DFT results

Compound	Space group	Method	Remark	Result	experiment
Bi12GeO20	I23	r2SCAN+rVV10, corrected for spin-orbit coupling	-	E_f -1.27 eV atom⁻¹	-
wurtzite InN	-	DFT (PBE)	-	lattice parameter c 5.787 angstrom	a = 3.533, c = 5.692 Å
Cs2HfF6	P-3m1, trigonal	PBE+D3	without LO-TO splitting	ω_max(Γ) 560 1/cm	-
phenakite (Be2SiO4)	-	optB88-vdW	-	mean atomic volume 9.0 Å^3/atom	volume 8.75 Å³/atom (298 K, diffraction)